DFT results

DFT-HSE06 run on Fe2SnI8 (iron tin iodide) [C2/m] finished: calculated E_g (direct) = 1.63 eV, calculated band gap with SOC = 1.57 eV
DFT-HSE06 run on CrSnAsO6 [P42nm] finished: calculated E_g (direct) = 3.76 eV, calculated band gap with SOC = 3.59 eV
DFT-HSE06 run on C15H14INO [P21] finished: calculated E_g (direct) = 3.51 eV, calculated band gap with SOC = 3.49 eV, calculated min. direct gap (incl. SOC) = 3.50 eV
DFT-HSE06 run on Na2UTe2O10 [C2/m] finished: calculated E_g (direct) = 4.02 eV, calculated band gap with SOC = 3.92 eV, calculated min. direct gap (incl. SOC) = 3.94 eV
DFT-HSE06 run on PbO (lead monoxide) [P63mc] finished: calculated E_g (direct) = 2.82 eV, calculated band gap with SOC = 2.36 eV, calculated min. direct gap (incl. SOC) = 2.80 eV; vs experiment: PbO (P4/nmm): smallest direct gap 2.84 eV (300 K, optical absorption); PbO (phase not stated): band gap 2.0 eV (indirect)
DFT-r2SCAN run on NaLaSiS4 [P21] finished: calculated E_g (direct) = 3.25 eV
DFT-HSE06 run on C9H17NO3 [P-1] finished: calculated E_g (direct) = 6.26 eV, calculated band gap with SOC = 6.23 eV
DFT-HSE06 run on MgTaVO6 (magnesium tantalum vanadium oxide) [P42nm] finished: calculated E_g (direct) = 2.28 eV, calculated band gap with SOC = 2.29 eV, calculated min. direct gap (incl. SOC) = 2.29 eV
DFT-HSE06 run on LaGaSe2 (lanthanum gallium selenide) [Cm] finished: calculated E_g (direct) = 1.50 eV, calculated band gap with SOC = 0.95 eV
DFT-r2SCAN run on Ag6TeS2 [C2/c] finished: calculated E_g (direct) = 0.67 eV, calculated band gap with SOC = 0.52 eV
DFT-HSE06 run on Mn2RhS4 (manganese rhodium sulfide) [P4122] finished: calculated E_g (direct) = 1.13 eV
DFT-HSE06 run on GeF3 [R-3] finished: calculated E_g (direct) = 5.95 eV, calculated band gap with SOC = 5.76 eV
DFT-HSE06 run on ZnPtTeO6 [P-31c] finished: calculated E_g (direct) = 3.79 eV, calculated band gap with SOC = 3.28 eV, calculated min. direct gap (incl. SOC) = 3.66 eV
DFT-HSE06 run on RbCuS (rubidium copper sulfide) [Pnma] finished: calculated E_g (direct) = 2.95 eV, calculated band gap with SOC = 2.95 eV
DFT-HSE06 run on TlRu(SO4)2 [C2/m] finished: calculated E_g (direct) = 2.40 eV
DFT-HSE06 run on AtI (astatine monoiodide) [Cmcm] finished: calculated E_g (direct) = 2.08 eV, calculated band gap with SOC = 1.39 eV, calculated min. direct gap (incl. SOC) = 1.94 eV
r2SCAN+rVV10 run on Rb2MoSe4 (rubidium molybdenum selenide) [Pnma] finished: calculated E_g (direct) = 1.13 eV
DFT-HSE06 run on ZrVAt6 [P-31m] finished: calculated E_g (direct) = 2.01 eV
DFT-HSE06 run on NpH2F4 [P2/m] finished: calculated E_g (direct) = 3.52 eV
DFT-HSE06 run on DyHI2 [R3m] (remark: 4f levels left out) finished: calculated E_g (direct) = 3.96 eV, calculated band gap with SOC = 3.49 eV, calculated min. direct gap (incl. SOC) = 3.78 eV
DFT-HSE06 run on Pb2GeS4 [P21/c] finished: calculated E_g (direct) = 2.81 eV, calculated band gap with SOC = 2.36 eV, calculated min. direct gap (incl. SOC) = 2.50 eV; vs experiment: band gap 2.29 eV (α, monoclinic)
DFT-HSE06 run on RbHgAuS2 (rubidium mercury gold sulfide) [P2/c] finished: calculated E_g (direct) = 2.94 eV, calculated band gap with SOC = 2.42 eV, calculated min. direct gap (incl. SOC) = 2.88 eV
DFT-HSE06 run on La4MnOSe6 [P63mc] finished: calculated E_g (direct) = 2.94 eV
DFT-HSE06 run on SrBe3O4 (strontium beryllium oxide) [P-62c] finished: calculated E_g (direct) = 5.73 eV, calculated band gap with SOC = 5.72 eV
DFT-HSE06 run on AgCdAlTe3 (silver cadmium aluminum telluride) [Cm] finished: calculated E_g (direct) = 1.34 eV, calculated band gap with SOC = 1.21 eV, calculated min. direct gap (incl. SOC) = 1.21 eV
DFT-HSE06 run on Ba2InRuO6 (barium indium ruthenium oxide) [Fm-3m] finished: calculated E_g (direct) = 2.71 eV
DFT-HSE06 run on Na2RuTeO6 [R3] finished: calculated E_g (direct) = 2.20 eV
r2SCAN+U run on FrCoAlF6 [Imma] finished: calculated E_g (direct) = 3.99 eV, calculated band gap with SOC = 3.98 eV
DFT-r2SCAN run on Ba2GdTaO6 (barium gadolinium tantalum oxide) [C2/m] finished: calculated E_g (direct) = 3.87 eV, calculated band gap with SOC = 3.76 eV
DFT-HSE06 run on RbNaAt2 [R-3m] finished: calculated E_g (direct) = 3.62 eV, calculated band gap with SOC = 2.66 eV, calculated min. direct gap (incl. SOC) = 2.66 eV
DFT-HSE06 run on Tl2ZrS3 (thallium zirconium sulfide) [P21/m] finished: calculated E_g (direct) = 1.42 eV, calculated band gap with SOC = 1.40 eV, calculated min. direct gap (incl. SOC) = 1.41 eV
DFT-HSE06 run on Ba2TaVO6 (barium tantalum vanadium oxide) [I4/mmm] finished: calculated E_g (direct) = 2.06 eV, calculated band gap with SOC = 2.03 eV